Calculated properties

Compound, Symmetry, Case, Method, Remark, Electron affinity [eV], lab value
zinc-blende AlP(110) surface, -, 3.8 Å film, DFT-PBE, -, 3.78, -
GaAl2PAs2, P3m1, "(11-20) surface, 5.9 Å film", DFT-PBEsol, -, 5.09, -
O2 Si1, -, "film, in (10-10) orientation,, about 7 Å thick", HSE06@PBE, -, 4.70, -
In1 N5 Sc3 Y1(110) surface, I4mm, 9.2 Å film, DFT-r2SCAN, -, 2.50, -
Ga1 In1 S2, -, two-dimensional structure, DFT (LDA), doubtful, 4.30, -
O4 Si1 Sn1(100) surface, P-421m, 4.5 Å film, DFT-r2SCAN, -, 4.97, -
Sb4 Se3 Te3, C2/m, "two-dimensional structure, 1 layer", rev-vdW-DF2, -, 4.75, -
N3 V1 Zr2(10-10) surface, P-3m1, 5.4 Å film, DFT-PBEsol, doubtful, 3.18, -
Al4 B1 Sb5(100) surface, Imm2, 8.4 Å film, DFT-HSE06, -, 4.21, -
Al5 As4 P1(100) surface, Imm2, 8.0 Å film, DFT-r2SCAN, -, 4.21, -
orthorhombic Sb2Se3, Pnma, "sheet, 1 layer", r2SCAN+D3(BJ), -, 4.33, Sb2Se3 (Pnma): electron affinity 4.15 eV
Al1 Ga1 N4 Sc2(11-20) surface, P3m1, 8.3 Å film, DFT-PBE, -, 1.95, -
Pt1 S4 Sn1, P2/m, "two-dimensional structure, 3 layers", PBE+D3(BJ), -, 4.90, -
NaCl-type CaSe(001) surface, -, 11.8 Å film, DFT-PBEsol, -, 2.76, CaSe (Fm-3m): electron affinity 2.32 eV (temperature dependence of conductivity and thermionic emission)
S1 Te1 W1, R3m, "two-dimensional structure, 1 layer", DFT (LDA), doubtful, 4.77, -
tetragonal BaO2, I4/mmm, "(110) surface, 8.0 Å film", HSE06@PBE, "doubtful: the cell, or its vacuum, may be too small for this result", 0.75, -
Sb2 Te3, -, two-dimensional structure, DFT-HSE06, -, 4.26, -
AgCl, -, "(001) film, about 11 Å thick", PBE+D3, -, 4.48, -
rutile SnO2(100) surface, P42/mnm, 9.7 Å film, DFT-PBE, -, 6.55, SnO2 (P42/mnm): electron affinity 4.3 eV
Zn2SeTe, P3m1, "(11-20) surface, 8.4 Å film", HSE06@PBE, -, 3.45, -
Pb2SSe, P4/mmm, "(110) surface, 12.0 Å film", DFT-PBEsol, -, 3.52, -
OsSe2, Pa-3, "(001) surface, 8.9 Å film", DFT-PBEsol, -, 4.56, -
Li1 Nb1 O3, -, "film, in (0001) orientation,, about 9 Å thick, with Na for the outermost Li", DFT (LDA), -, 1.16, -
Mg1 O3 Zn2(010) surface, Imm2, 19.6 Å film, DFT-HSE06, -, 3.99, -